| crystal | symmetry | case | method | remark | atomic volume [Å^3/atom] | experimental value |
|---|---|---|---|---|---|---|
| NbRhNi4 | F-43m | - | DFT-PBEsol | - | 11.8 | - |
| BaCa3Zn2 | P4mm | - | HISS | - | 34.7 | - |
| Ba3SnTe4 | Pm-3m | - | DFT (LDA) | - | 38.5 | - |
| CrNb2CN2 | Immm | -1.5% biaxial strain in the (010) plane | PET-OMat-S (machine-learned potential) | - | 10.4 | - |
| GePb3C3Sn | Cm | - | DFT-PBEsol | - | 20.5 | - |
| LiZrRuBi | F-43m | - | DFT (LDA) | - | 16.6 | - |
| Bi2O2Se | I4/mmm | - | PET-MAD-S 1.6 (machine-learned potential) | - | 18.6 | volume = 18.49 Å³/atom (diffraction) |
| Ag4OSe | P4mm | - | MACE-MPA-0 (machine-learned potential) | - | 23.1 | - |
| InAl3N2P2 | P3m1 | - | DFT-PBEsol | - | 16.0 | - |
| In4SbPBi2 | I-4 | - | AM05 | - | 33.8 | - |
| Sr2CuO4 | I4/mmm | - | TM | - | 13.1 | - |
| Pb2MnO3 | Immm | - | HSEsol | not the ground state | 15.1 | - |
| RbCdIrBr6 | P312 | - | DFT (LDA) | - | 31.9 | - |
| Y2NBi | P4/nmm | - | TM | - | 22.9 | - |
| Fe2CoGe | P4/mmm | (100) plane strained biaxially by -0.5% | r2SCAN+rVV10 | - | 12.0 | - |
| HfSeH2 | Pmn2_1 | uniaxial [100] strain of +2% | DFT (r2SCAN) | - | 12.1 | - |
| TiAuAl | F-43m | - | DFT-PBEsol | - | 18.3 | - |
| CaCdBr2 | R-3m | - | MS-PBEl | doubtful: it relaxed to a cell whose proportions differ from the given one's by over 8% | 50.7 | - |
| AuSe | C2/m | - | DFT (LDA) | doubtful: it relaxed to a cell whose proportions differ from the given one's by over 8% | 21.0 | volume = 23.02 Å³/atom (diffraction) |
| CsYS2 | R3m | - | DFT (r2SCAN) | - | 29.2 | - |
| YBO3 | P2_1/m | - | DFT (LDA) | - | 10.6 | YBO3 (Cmcm): volume = 10.89 Å³/atom (diffraction) |
| Ba6NaCd2In3 | Immm | +2% biaxial strain in the (010) plane | DFT-PBEsol | - | 37.7 | - |
| Ta2Si3C4Ge | I-4m2 | (110) plane strained biaxially by -3% | DFT-PBEsol | - | 13.2 | - |
| XA-type Mn2FeAl | - | - | MACE-MPA-0 (machine-learned potential) | - | 11.9 | - |
| Al3GaAsSb3 | Pmm2 | - | hybrid DFT (HSE06) | - | 27.6 | - |
| SrGaAlTe4 | P4/nbm | - | r2SCAN+D3(BJ)-ATM | - | 32.8 | - |
| ZnAl2O4 spinel | - | uniaxial [110] strain of -2.25% | PET-OMAD-S (machine-learned potential) | - | 9.4 | unstrained ZnAl2O4 (Fd-3m): volume = 9.44 Å³/atom (diffraction) |
| Ba3SiS4O | R3m | - | DFT (r2SCAN) | - | 28.1 | - |
| GaSeI | P2_1/m | - | SevenNet-0+D3(BJ) (machine-learned potential) | - | 32.0 | - |
| B19 MoIr | Pmma | - | DFT (LDA) | - | 14.4 | volume = 14.64 Å³/atom (diffraction) |
| V3Fe | Pm-3n | - | AM05 | - | 12.1 | - |
| Mg2Cd2TeS3 | Pm | - | PET-MAD-S 1.6 (machine-learned potential) | - | 27.6 | - |